DFT results

With PET-OMat-S (machine-learned potential), we obtain for TaTiW (Imma) an enthalpy of formation of 0.01 eV atom⁻¹.

With PBEsol, we obtain for BaCaCO3F2 (P6_3/mmc, No. 194) an electron band mass of 1.06 m_e.

Calculations on SrLiAs (P-6m2) with r2SCAN yield an enthalpy of formation of -1.13 eV atom⁻¹.

With HSE06+BSE, we obtain for GaAl2N3 (I-4m2) (at 3 GPa) a n at 589 nm including e–h interaction of 2.319. As measured, GaAl2N3 (alloy, P63mc) has a refractive index of 2.174 (film, in the basal plane, prism coupling at 632.8 nm).